Computed values

Li2MnFeO4 [I-4m2] by GGA-PBE -> volume 9.0 Å³ per atom
orthorhombic NiAg$_{2}$Al$_{5}$ [Pmm2, #25], under biaxial strain of -2.4% in the (001) plane by EAM (force field) (remark: doubtful: it relaxed to a cell whose proportions differ from the given one's by over 8%) -> volume 16.0 Å³ per atom
hexagonal PbSi$_{4}$C$_{7}$ [P-6, #174], +0.75% [1-100] uniaxial strain by PBE+D3(BJ) -> lattice constant a 5.370 Å, lattice constant c 6.540 Å, density 4.125 g/cm³, mean distance to the nearest neighbour 1.702 Å, shortest distance from C to its first shell of neighbours 1.440 Å, longest distance from C to its first shell of neighbours 1.804 Å
rhombohedral PbSn$_{3}$S$_{4}$ [R-3m, #166] by MACE-MPA-0 (machine-learned potential) -> shear modulus (Hill average) 21.87 GPa, Young's modulus (Hill average) 57.88 GPa, elastic constant C11 83.11 GPa, elastic constant C12 35.44 GPa, elastic constant C13 46.03 GPa, elastic constant C33 69.80 GPa
monoclinic ordered ZnS$_{0.5}$Se$_{0.5}$ [Cm, #8] by GGA-PBEsol -> energy of formation -0.73 eV per atom
HgSbSeS$_{2}$, sheet by PBE+D3(BJ) -> ionization potential 5.84 eV
orthorhombic WRuO$_{4}$ [Cmmm, #65], under biaxial strain of -2.25% in the (100) plane by GGA-PBE -> volume 10.7 Å³ per atom
BiSbSe3, sheet, +1.2% biaxial strain in its plane by LDA (remark: doubtful) -> ionization potential 6.01 eV
MgGd2Si2 [P4/mbm] by PBE+U -> volume 22.4 Å³ per atom
trigonal PbSi$_{7}$C$_{8}$ [P3m1, #156] by LDA -> shear modulus (Hill average) 158.2 GPa, Young's modulus (Hill average) 377.7 GPa, elastic constant C11 440.1 GPa, elastic constant C12 107.7 GPa, elastic constant C13 61.98 GPa, elastic constant C33 509.0 GPa
orthorhombic K$_{2}$AgVSe$_{4}$ [Fddd, #70], (001) plane strained biaxially by -3%, remaining dimensions unchanged by GLLB-SC -> calculated band gap 1.62 eV
BiTiO3 [Pm-3m], at 6 GPa by GGA-PBEsol -> calculated band gap 0.00 eV
Th2S3-type Ti2O3 [Pnma], +3% biaxial strain in the (001) plane by SevenNet-0 (machine-learned potential) -> energy relative to the unstrained cell 14.65 meV/atom, mean in-plane stress, positive in tension 7.941 GPa
titanium dioxide-II by r²SCAN -> volume 10.3 Å³ per atom [measured: TiO2 (P42/mnm): volume = 10.39 Å³/atom (300 K, diffraction)]
orthorhombic PdNi$_{3}$ [Cmmm, #65], -1% [001] uniaxial strain by MEAM (force field) -> energy relative to the unstrained cell 0.839 meV/atom, uniaxial stress, positive in tension -2.260 GPa
LiMn2S4 [Fd-3m] by LDA -> net moment 0.71 μB per atom